Simulation summary

PET-OMat-S (machine-learned potential) run on Ni2CuIn2 [P3m1] finished: bulk modulus = 103 GPa
DFT-LDA run on Cl6 Cs1 K4 Rb1 [C2/m, #12] finished: volume = 30 Å³/atom
RPA@PBEsol run on ordered CoPdGe0.5Si0.5 [P4mm, #99] (remark: doubtful: it includes the strain energy of another functional's geometry) finished: energy of formation = -0.1 eV/atom
r2SCAN meta-GGA run on Ga1 Ru1 Zr4 [P4/mcc, #124] finished: density = 7.277 g/cm³, mean distance to the nearest neighbour = 2.783 Å, lattice constant a = 6.558 Å, lattice constant c = 5.684 Å, mean distance from the Ru site to its 10 nearest neighbours = 2.786 Å
SevenNet-0 (machine-learned potential) run on Ag1 Co8 Ni1 [P3m1, #156], (11-20)-plane biaxial strain: +2% finished: volume = 12 Å³/atom
HSE06 hybrid DFT run on CaZnBiSb [I4/mmm] finished: volume = 27 Å³/atom
optB88-vdW run on As2 Co1 Zr2 [P63/mmc, #194] finished: net moment = 0.1 μB/atom
rVV10 run on Pd1 S6 Ta2 [C2/m, #12], (001)-plane biaxial strain: +0.75% finished: volume = 20 Å³/atom; vs lab value: unstrained Pd1 S6 Ta2 (C2/m): volume 19.25 Å³/atom (diffraction)
SCAN run on MgAl2O4 spinel [Fd-3m, #227] finished: mean electron mass = 0.39 m_e
PBEsol+DMFT run on Co2 Ni4 Pd1 Pt1 [Pmmm, #47] finished: largest lasting moment of a d shell in the paramagnet = 1.502 μB, largest instantaneous moment of a d shell = 1.847 μB, mass enhancement of the quasiparticles = 3.163
HSE06 hybrid DFT run on ordered Mg0.125Hg0.875S0.5Se0.5 [P3m1, #156], (11-20)-plane biaxial strain: -1.2% finished: calculated band gap = 0.2 eV
DFT (PBEsol) run on CsCl-type RuSi finished: transverse speed of sound in a polycrystal = 3.687 km/s, elastic Debye temperature = 530.9 K
HSE06 hybrid DFT run on P1 Pd1 Rh1 [P4/nmm, #129], lattice parameters set to RhPdAs values finished: calculated band gap = 0.0 eV
PET-OMAD-S (machine-learned potential) run on In1 Pb1 Sb1 [R3m, #160] finished: elastic constant C44 = 23.51 GPa, Poisson's ratio (Hill average) = 0.330, longitudinal speed of sound in a polycrystal = 2.593 km/s, transverse speed of sound in a polycrystal = 1.306 km/s, elastic Debye temperature = 139.5 K
r2SCAN meta-GGA run on Cu8In2SnPbSb4 [Cmmm] (remark: doubtful) finished: density of states within about 0.4 eV of the Fermi level = 0.410 states/eV per atom
TM run on In [I4/mmm, #139], +1% uniaxial strain parallel to [001] (remark: doubtful: the k-mesh, or the interpolation on it, may be too coarse) finished: energy relative to the unstrained cell = 0.345 meV/atom, uniaxial stress, positive in tension = 0.677 GPa
rSCAN run on ordered Ta0.75Nb0.25N [Imm2, #44], (010)-plane biaxial strain: -0.5% finished: density of states within about 0.2 eV of the Fermi level = 0.033 states/eV per atom
r2SCAN meta-GGA run on Pd1 Si2 Zr2 [Immm, #71], +3% uniaxial strain parallel to [010] finished: longest distance from Pd to its first shell of neighbours = 2.460 Å, mean transverse strain = -0.793 %
rev-vdW-DF2 run on As4 C5 [R3c, #161] (remark: doubtful: the cell is unstable against strain in DFT) finished: elastic constant C11 = 4.42 GPa, elastic constant C12 = 4.25 GPa, elastic constant C13 = 1.52 GPa, elastic constant C33 = 20.88 GPa, elastic constant C44 = -1.21 GPa
HSE12s run on Cd1 Hg3 Se3 Te3 Zn2 [Cm, #8] finished: calculated band gap = 0.5 eV
r2SCAN meta-GGA run on MnNbZn4 [F-43m] finished: density of states within about 0.2 eV of the Fermi level = 0.380 states/eV per atom, spin polarisation near the Fermi level = 39.74 %, largest spin moment on one atom = 3.598 μB
HISS run on Np3Tl [Pm-3m] finished: net moment = 3.6 μB/atom
vdW-DF-C09 run on Hf7 Mo1 [I4/mmm, #139], lattice parameters set to Ta7Mo values finished: density of states within about 0.2 eV of the Fermi level = 1.242 states/eV per atom
DFT (PBEsol) run on Nb1 O8 Rb3 [I-42m, #121] (remark: without LO-TO splitting) finished: top optical phonon = 911 cm-1; vs lab value: highest zone-centre phonon 838 cm⁻¹ (powder, Raman)
EAM (force field) run on W2CoAg [Pmm2], at 6 GPa finished: volume = 15 Å³/atom
PET-MAD-S 1.6 (machine-learned potential) run on CdSiH6 [R-3] finished: bulk modulus = 21 GPa
optPBE-vdW run on Ga1 Mn6 Si5 Zr1 [P-6m2, #187] finished: net moment = 0.8 μB/atom
PET-OMat-S (machine-learned potential) run on Ni1 Rh2 [P-3m1, #164] finished: elastic constant C44 = 108.5 GPa, Poisson's ratio (Hill average) = 0.271, longitudinal speed of sound in a polycrystal = 5.862 km/s, transverse speed of sound in a polycrystal = 3.287 km/s, elastic Debye temperature = 461.8 K
MS2 run on Au3 Na1 Te4 Ti1 [P-43m, #215] finished: volume = 29 Å³/atom
optB88-vdW run on Ag1 Bi1 Zn1 [C2/m, #12] finished: density of states within about 0.2 eV of the Fermi level = 0.270 states/eV per atom
HISS run on Mg1 Pt9 Ti2 [P4/mmm, #123] finished: calculated band gap = 0.0 eV
r2SCAN meta-GGA run on B2 O6 Pb1 Sn1 [R-3, #148] finished: shear modulus (Hill average) = 50.67 GPa, Young's modulus (Hill average) = 133.5 GPa, elastic constant C11 = 260.1 GPa, elastic constant C12 = 95.33 GPa, elastic constant C13 = 89.62 GPa